First-principles data

Within LDA, Ca2SbPO6 (Fm-3m) is found to have a theoretical band gap of 2.03 eV.
FeCoW2O8 (P2) (+2% biaxial strain in the (001) plane) was studied in PBE (remark: doubtful: the gap is so narrow that the bands may be crossed or inverted), where its theoretical band gap equals 0.04 eV.
Sr2TiNbO6 (P4/mmm) (-1.5% biaxial strain in the (001) plane) was studied in r2SCAN, where its perpendicular strain ε_⊥ along the (001) normal equals 0.842 %.
Ru3NiSi8 (Cmmm) (at 5 GPa) was studied in optB88-vdW, where its D(E) averaged from about 0.4 eV below to about 0.4 eV above E_F equals 0.414 states/eV per atom.
Within PBE, TiZrCa2O6 (Amm2) (remark: doubtful) is found to have a conduction-band effective mass of 1.02 m₀.
Within PBE, NaLiAg2In4S8 (C2) (+3% biaxial strain in the (001) plane) is found to have a theoretical E_g (direct) of 1.115 eV.
GaBiO3 (R3c) was studied in HSE06@PBE, where its theoretical E_g (direct) equals 4.627 eV.
Within r2SCAN, ZrTa6C7 (Immm) is found to have a formation energy of -0.79 eV atom⁻¹.
Within PBEsol+D3(BJ), Ca3PI3 (Pm-3m) is found to have a theoretical band gap of 1.28 eV.
As measured, Ta2SnMnO8 (wodginite, C2/c) has a density of 7.69 g/cm³ (single crystal, natural mineral). Ta2SnMnO8 (C2/m) was studied in PBEsol, where its length of lattice vector a equals 8.794 Å, its lattice constant b equals 5.936 Å, its c-axis length equals 6.612 Å, its ρ equals 6.392 g/cm^3, its mean NN distance equals 1.878 Å and its conventional unit-cell parameter β equals 92.70 deg.
TiTaO4 (Cmmm) was studied in PBE, where its D(E) averaged from about 0.2 eV below to about 0.2 eV above E_F equals 0.507 states/eV per atom, its spin polarisation of the electronic states near the Fermi level equals 63.90 % and its maximum local spin moment equals 0.414 μB.
Within r2SCAN, Zn5Se3Te2 (Imm2) is found to have an average volume per atom of 24.9 Å³/atom.
MgCu2VO4 (P-6m2) was studied in AM05+U (remark: doubtful), where its D(E) averaged from about 0.2 eV below to about 0.2 eV above E_F equals 0.107 states/eV per atom.
Cr3Te (Fm-3m) was studied in PET-OMat-S (machine-learned potential), where its incompressibility equals 136 GPa.
Experiment gives BN (P63mc) a formation enthalpy of -262 kJ/mol (w-BN (wurtzitic), 298 K, derived from measured w-BN to h-BN transformation enthalpy, differential scanning calorimetry). w-boron nitride (P6_3mc) was studied in MS2 (remark: doubtful: it includes the strain energy of another functional's geometry), where its formation energy equals -1.28 eV atom⁻¹.
AlCr2VO6 (R3) was studied in PBE (remark: not the ground state; doubtful: the gap is so narrow that the bands may be inverted), where its conduction-band effective mass equals 3.18 m₀.
Within r2SCAN, Li4Ga4SSe7 (P3m1) (remark: doubtful: it includes the strain energy of another functional's geometry) is found to have a formation energy of -0.60 eV atom⁻¹.
Hg2SbBr (R3m) (fixed Hg2AsBr cell) was studied in LDA, where its D(E) averaged from about 0.2 eV below to about 0.2 eV above E_F equals 0.169 states/eV per atom and its average Fermi velocity equals 5.537 10⁵ m/s.
In experiments on unstrained YB2 (phase not stated), the band gap is 0 eV (metallic, no gap). YB2 (P6/mmm) (on the lattice of ScB2) was studied in LDA, where its theoretical band gap equals 0.00 eV.
Within PBEsol, Ca4Se3Te (Cm) is found to have a formation energy of -1.62 eV atom⁻¹.
RuZrSr2O6 (P4/mmm) was studied in PBE, where its length of lattice vector a equals 4.083 Å, its c-axis length equals 8.135 Å, its ρ equals 5.676 g/cm^3 and its mean NN distance equals 2.178 Å.
Experimentally, Hg (P21/c) has a volume of 45.13 Å³/atom (diffraction). Hg (R-3m) was studied in r²SCAN+D3(BJ), where its average volume per atom equals 25.6 Å³/atom.
cubic LaAlO3 (Pm-3m) (+1.6% biaxial strain in the (001) plane) was studied in r²SCAN+D4 (remark: doubtful), where its directionally averaged hole effective mass (harmonic mean) equals 0.919 m₀.
Within PBEsol, Nb2Ti2ZrHfN6 (P3m1) (+1.2% (0001) biaxial strain) is found to have a D(E) averaged from about 0.4 eV below to about 0.4 eV above E_F of 0.398 states/eV per atom and a mean in-plane normal stress in the tension-positive convention of 5.293 GPa.
Within HSE06@PBE, HgMgS2 (P-4m2) (-3.6% (001) biaxial strain) is found to have a theoretical band gap of 2.11 eV.
Within SevenNet-0 (machine-learned potential), Mn6RuPtN2 (P4/mmm) (+1% biaxial strain in the (110) plane) is found to have an average volume per atom of 11.6 Å³/atom.
Within PBEsol, Li2CdZnP2 (R3m) is found to have a theoretical band gap of 0.98 eV.
Within PET-OMAD-S (machine-learned potential), Ba2SnTiO6 (P4/mmm) (+1.6% biaxial strain in the (001) plane, other dimensions held) is found to have an elastic strain energy of 7.693 meV per atom and a mean in-plane normal stress in the tension-positive convention of 5.561 GPa.
In the lab, CoSe (P63/mmc) at ambient pressure shows a volume of 15.12 Å³/atom (diffraction). cobalt(II) selenide (P6_3/mmc) (at a pressure of 8 GPa) was studied in PBEsol, where its average volume per atom equals 13.3 Å³/atom.
Within RPBE, MnCdO3 (I4/mcm) (remark: doubtful) is found to have a conduction-band effective mass of 0.46 m₀.
Within HSE06, CaMgS2 (P4/mmm) is found to have a theoretical E_g (direct) of 3.249 eV.
Ru3RhCo2Al6 (Cmmm) was studied in PET-OMat-S (machine-learned potential), where its average volume per atom equals 12.9 Å³/atom.